DFT results

Formula  Space group  System  Method  Remark  Calculated bandgap [eV]  lab value
ZrTiIr  Imma  +1% biaxial strain in the (001) plane  MS-PBEl  -  0.00  -
Pt2AuSn4  R-3m  -  r2SCAN+rVV10  -  0.00  -
In₂PSb  P-4m2  -  DFT-HSE06  -  0.00  -
AlInAs₂  P3m1  -  GW (G0W0 from HSE06)  -  1.67  -
CMn₂  C2/m  AFM ↑↓↑↓  DFT-HSE06  -  0.00  -
CuFeO2  P63/mmc  spins parallel  DFT-r2SCAN  doubtful: it relaxed to a cell whose proportions differ from the given one's by over 8%  0.53  CuFeO2 (R-3m): optical gap = 1.47 eV (at an unstated temperature)
scheelite-type MoCaO₄  I4₁/a  under +2.25% shear between [110] and [001]  evGW0@r2SCAN  -  6.10  unstrained MoCaO4 (tetragonal scheelite, I41/a): band gap = 3.79 eV (powder, UV-vis diffuse reflectance)
Cu2CdSiSe4  Pmn21  -  M05  -  2.59  -